Simulation summary

formula	symmetry	system	method	remark	result	lab value
MgHgZn2Se4 (magnesium mercury zinc selenide)	P-4m2	(001) in-plane biaxial strain of -3%	r²SCAN50	doubtful: differences from other cells or methods may come from unequal k-meshes, smearings or other settings	calculated smallest valence-to-conduction band gap at the same k-point 4.031 eV	-
LiSO3F	C2/m	-	DFT (LDA)	-	calculated smallest valence-to-conduction band gap at the same k-point 5.965 eV	-
rhombohedral WS2	-	under biaxial strain of +4.5% in the (0001) plane, other dimensions fixed	DFT (LDA)	-	calculated smallest valence-to-conduction band gap at the same k-point 1.418 eV	unstrained WS2 (3R, R3m): smallest direct gap 2.06 eV (77 K, A exciton transition energy, exciton binding not added)
CaIn2PbBr6 (calcium indium lead bromide)	R3	uniaxial [0001] strain of +3%, laterally clamped	r²SCAN+SOC	-	calculated smallest valence-to-conduction band gap at the same k-point 2.792 eV	-
ZrTiGe2O8	Immm	at a pressure of 5 GPa	DD-r²SCANH	-	calculated smallest valence-to-conduction band gap at the same k-point 3.930 eV	-
Cd3S2Te	R3m	-	HISS	-	calculated smallest valence-to-conduction band gap at the same k-point 1.155 eV	-
CuAlGaS3Br	Cm	+4.5% shear, axes [001] and [010]	AM05	-	calculated smallest valence-to-conduction band gap at the same k-point 1.173 eV	-
Cu2SiS3	Cmc2_1	(001) in-plane biaxial strain of -3%	hybrid DFT (HSE06)	-	calculated smallest valence-to-conduction band gap at the same k-point 2.457 eV; energy difference ΔE with respect to the unstrained lattice 16.54 meV per atom; ⟨σ∥⟩ (tension positive) -5.117 GPa	unstrained Cu2SiS3 (Cc): band gap 2.56 eV (powder)
Zr2Ni2AlSb (zirconium nickel aluminum antimonide)	I-42d	-	DSH	-	calculated smallest valence-to-conduction band gap at the same k-point 0.320 eV	-
Cs2Ga2As2O	C2/m	+4.5% shear strain between [100] and [010]	hybrid DFT (HSE06)	-	calculated smallest valence-to-conduction band gap at the same k-point 1.730 eV; energy difference ΔE with respect to the unstrained lattice 3.982 meV per atom; τ 1.049 GPa	-
AlAsO4	Cmcm	at the lattice parameters of AlPO4	evGW@r²SCAN	-	calculated smallest valence-to-conduction band gap at the same k-point 7.386 eV	-
GaAl2B2P5	R3m	at the lattice parameters of GaAl2B2As5	hybrid DFT (HSE06)	-	calculated smallest valence-to-conduction band gap at the same k-point 1.553 eV	-
chalcopyrite MgSiP2	I-42d	-	DFT (LDA)	-	calculated smallest valence-to-conduction band gap at the same k-point 1.132 eV	band gap 2.03 eV (chalcopyrite)
YAgSe2 (yttrium silver selenide)	P-42_1m	-	r²SCAN+D3(BJ)	-	calculated smallest valence-to-conduction band gap at the same k-point 1.342 eV	-
CaSnSeO6	P312	-	GW (G0W0@PBE)	-	calculated smallest valence-to-conduction band gap at the same k-point 4.773 eV	-
Al2Ge2O7	C2/m	-	M11	-	calculated smallest valence-to-conduction band gap at the same k-point 11.94 eV	-